According to HSE06+D3, C18H4F4N4S4 (space group P-1) has a length of lattice vector a of 4.084 Å, a lattice constant b of 6.651 Å, a unit-cell parameter c of 16.25 Å, a crystallographic density Dx of 1.869 g/cm^3, a nearest-neighbor distance averaged over all atoms of 1.318 Å and a minimum first-shell distance around H of 1.081 Å. When C18H4F4N4S4 (P-1) is measured, a = 3.855, b = 6.64, c = 16.61 Å (single crystal, single-crystal X-ray diffraction, on the paper's own axes).
According to r2SCAN, indium monoantimonide (InSb) (space group Cmcm) (at 1 GPa) has a length of lattice vector a of 6.047 Å, a lattice constant b of 6.139 Å, a unit-cell parameter c of 18.15 Å, a crystallographic density Dx of 6.997 g/cm^3, a nearest-neighbor distance averaged over all atoms of 2.959 Å and a minimum first-shell distance around Sb of 2.850 Å. In the lab, InSb (F-43m) at ambient pressure shows a density of 5.775 g/cm³ (298 K).
According to HSE06, AuAgLa6O12 (space group C2/m) (-3% biaxial strain in the (001) plane) has a length of lattice vector a of 7.679 Å, a lattice constant b of 11.12 Å, a unit-cell parameter c of 7.410 Å, a crystallographic density Dx of 7.340 g/cm^3, a nearest-neighbor distance averaged over all atoms of 2.156 Å and a minimum first-shell distance around Ag of 1.972 Å.
According to r2SCAN, ordered TiPdSi0.5Ge0.5 (space group P2_1/m) (at 8 GPa) has a length of lattice vector a of 6.265 Å, a lattice constant b of 3.746 Å, a unit-cell parameter c of 7.390 Å, a crystallographic density Dx of 7.837 g/cm^3, a nearest-neighbor distance averaged over all atoms of 2.457 Å and an average nearest-neighbor distance at the 12-coordinate Pd site of 2.734 Å.
At the rev-vdW-DF2 level, montroydite (mercury monoxide) (space group Pnma) (remark: doubtful) shows a length of lattice vector a of 6.725 Å, a lattice constant b of 5.519 Å, a nearest-neighbor distance averaged over all atoms of 2.073 Å and a shortest Hg nearest-neighbor distance of 2.073 Å. When it is measured, a = 6.612, b = 5.52, c = 3.521 Å (on the paper's own axes).
According to r²SCAN+D3(BJ), PdO2F2 (space group P-1) (+1.6% biaxial strain in the (100) plane) has a length of lattice vector a of 4.613 Å, a lattice constant b of 5.488 Å, a unit-cell parameter c of 5.741 Å, a crystallographic density Dx of 4.677 g/cm^3, a nearest-neighbor distance averaged over all atoms of 1.714 Å and a minimum first-shell distance around O of 1.291 Å.
At the PBEsol level, PuIn3 (space group P4/mmm) (remark: not the ground state) shows a length of lattice vector a of 4.574 Å, a unit-cell parameter c of 4.588 Å, a crystallographic density Dx of 10.18 g/cm^3, a nearest-neighbor distance averaged over all atoms of 3.234 Å, a minimum first-shell distance around In of 3.234 Å and a first-shell In bond distance (max.) of 3.239 Å. When PuIn3 (partially ordered AuCu3 type, Pm-3m) is measured, the density is 9.9 g/cm³ (X-ray).
At the r2SCAN level, Mg4BC (space group P3m1) shows a length of lattice vector a of 2.946 Å, a unit-cell parameter c of 11.70 Å, a crystallographic density Dx of 2.266 g/cm^3 and a nearest-neighbor distance averaged over all atoms of 2.393 Å.
According to HSE06, chalcopyrite zinc tin antimonide (-1% biaxial strain in the (110) plane) has a length of lattice vector a of 6.312 Å, a unit-cell parameter c of 12.56 Å, a crystallographic density Dx of 5.677 g/cm^3, a nearest-neighbor distance averaged over all atoms of 2.684 Å, a minimum first-shell distance around Sn of 2.808 Å and a first-shell Sn bond distance (max.) of 2.818 Å. Experimentally, unstrained ZnSnSb2 (chalcopyrite, I-42d) has a = 6.273, c = 12.546 Å (298 K) and a density of 5.752 g/cm³ (X-ray).
At the r2SCAN level, GaNb4C2P (space group P-6m2) (at 1.5 GPa) shows a length of lattice vector a of 3.230 Å, a unit-cell parameter c of 12.37 Å, a crystallographic density Dx of 7.371 g/cm^3, a nearest-neighbor distance averaged over all atoms of 2.317 Å, a minimum first-shell distance around C of 2.180 Å and a first-shell C bond distance (max.) of 2.230 Å.
According to PBEsol, SnGe6Si (space group Amm2) has a length of lattice vector a of 4.074 Å, a lattice constant b of 8.131 Å, a unit-cell parameter c of 11.53 Å, a crystallographic density Dx of 5.069 g/cm^3 and a nearest-neighbor distance averaged over all atoms of 2.452 Å.
According to r²SCAN+D3(BJ), C6H14Cl4CoN2 (space group P2_1/c) has a length of lattice vector a of 9.347 Å, a lattice constant b of 6.663 Å, a unit-cell parameter c of 18.14 Å, a crystallographic density Dx of 1.855 g/cm^3, a nearest-neighbor distance averaged over all atoms of 1.295 Å and a β angle of the conventional unit cell of 93.32 °.
According to rVV10, CH4N2O (space group P2_12_12) (at 0.5 GPa) has a length of lattice vector a of 3.811 Å, a lattice constant b of 7.122 Å, a unit-cell parameter c of 4.709 Å, a crystallographic density Dx of 1.561 g/cm^3, a nearest-neighbor distance averaged over all atoms of 1.084 Å and a minimum first-shell distance around O of 1.272 Å.
At the PBEsol level, Pt2Co (space group I4/mmm) shows a length of lattice vector a of 2.692 Å, a unit-cell parameter c of 11.29 Å, a crystallographic density Dx of 18.24 g/cm^3, a nearest-neighbor distance averaged over all atoms of 2.601 Å, a minimum first-shell distance around Co of 2.601 Å and a first-shell Co bond distance (max.) of 2.692 Å.
According to r²SCAN+D3(BJ), Sn3Zr2S2Se8 (space group P3m1) has a length of lattice vector a of 3.783 Å, a unit-cell parameter c of 30.70 Å, a crystallographic density Dx of 5.390 g/cm^3 and a nearest-neighbor distance averaged over all atoms of 2.669 Å.
According to PBEsol, NiCo (space group Pm-3m) has a length of lattice vector a of 2.769 Å, a crystallographic density Dx of 9.197 g/cm^3 and a nearest-neighbor distance averaged over all atoms of 2.398 Å.